Simulation summary

ordered Zn0.5Cd0.5O [P4/mmm] by SCAN -> average volume per atom 11.6 A^3/atom
selenium [C2/m] by r2SCAN+rVV10 (remark: doubtful: it includes the strain energy of another functional's geometry) -> total energy with respect to the P3221 structure 170.3 meV/atom
Bi2Sb2SeTe5, two-dimensional crystal by RPBE -> ionization potential (IP) 5.08 eV
TiMo3CN3 [P3m1] by LAK -> DOS within ~0.2 eV of EF 0.308 states/eV per atom
FeCo2Si [Fm-3m] by GGA-PBEsol -> magnetic moment 1.32 μB per atom; vs experiment: saturation moment per atom = 1.492 μB (L2_1 Heusler, 5 K, SQUID magnetometry)
Ge6SSe2Te3 [C2] by MACE-MPA-0 (machine-learned potential) (remark: without LO-TO splitting) -> highest Γ-point phonon frequency 226 cm-1
ordered Ge2.5Si0.5N4 [R-3m], under biaxial strain of +1% in the (0001) plane by HSE06@PBE -> theoretical smallest direct gap 3.364 eV
Zn4S3Se [P3m1] by HSE06@PBE -> theoretical smallest direct gap 2.934 eV